* MgZnSn2As4 (I-4), +1% biaxial strain in the (100) plane: r2SCAN+D3(BJ)-ATM volume per atom 26 Å³/atom
* orthorhombic Ru3CuAl4 intermetallic (Pmmm): PBEsol volume per atom 13 Å³/atom
* monoclinic cesium rubidium cadmium fluoride (Cs2RbCdF6) (C2/m): N12 volume per atom 21 Å³/atom
* rhombohedral zinc molybdenum oxide (Zn3MoO6) (R3), (0001) in-plane biaxial strain of +2%: PBEsol volume per atom 12 Å³/atom
* tetragonal TiCoAl intermetallic (I4mm), uniaxial [001] strain of -1%: EAM (force field) (remark: doubtful: it relaxed to a cell whose proportions differ from the given one's by over 8%) volume per atom 15 Å³/atom
* monoclinic germanium(IV) sulfide (GeS2) (P2_1/c): PET-OMAD-S+D3(BJ) (machine-learned potential) volume per atom 22 Å³/atom; vs experiment: GeS2 (I-42d): volume = 22.88 Å³/atom (diffraction)
* In4NP2Sb (P3m1): MS-PBEl volume per atom 25 Å³/atom
* Ti2AlC MAX phase (P63/mmc): TM volume per atom 14 Å³/atom
* orthorhombic cesium rubidium telluride (CsRbTe2) (Pmc2_1): HSE06 volume per atom 44 Å³/atom
* trigonal MgAs2O6 (P-31m), uniaxial [11-20] strain of -1.6%: HSE06 volume per atom 10 Å³/atom
* tetragonal tantalum tetrafluoride (TaF4) (I4/mmm), (001) in-plane biaxial strain of -2%: vdW-DF3-opt1 volume per atom 12 Å³/atom
* rhombohedral In4Al3As2Sb5 (R3m), uniaxial [0001] strain of +1%: r2SCAN volume per atom 31 Å³/atom
* tetragonal potassium sodium magnesium arsenide (KNaMg2As2) (P4mm): optB88-vdW volume per atom 25 Å³/atom
* orthorhombic WPt2 intermetallic (Immm), (001) in-plane biaxial strain of +1%: PBEsol volume per atom 15 Å³/atom
* trigonal CsKSbF6 (P3m1): PBEsol volume per atom 18 Å³/atom
* Hf4C3O (Cmmm): HSE06 volume per atom 12 Å³/atom
* 1T-niobium ditelluride: vdW-DF-cx volume per atom 26 Å³/atom; vs experiment: NbTe2 (C2/m): volume = 26.20 Å³/atom (diffraction)
* BaSnF6 (Fm-3m), -1.6% biaxial strain in the (001) plane: PBEsol volume per atom 23 Å³/atom
* orthorhombic hafnium tantalum carbide (Hf3TaC4) (Pmmm): r2SCAN volume per atom 12 Å³/atom
* rhombohedral barium scandium bismuth oxide (Ba2ScBiO6) (R-3), (0001) in-plane biaxial strain of -1%: HSE06 (remark: doubtful) volume per atom 14 Å³/atom
* tetragonal lutetium scandium silicide (LuScSi) (I4/mmm): r2SCAN volume per atom 22 Å³/atom
* hexagonal Zn3S2Te (P6_3mc): Stillinger-Weber (force field) volume per atom 23 Å³/atom
* CaNiN (P42/mmc): optB86b-vdW volume per atom 15 Å³/atom; vs experiment: volume = 14.98 Å³/atom (diffraction)
* cubic cesium lithium tungsten fluoride (Cs2LiWF6) (Fm-3m): PBEsol volume per atom 16 Å³/atom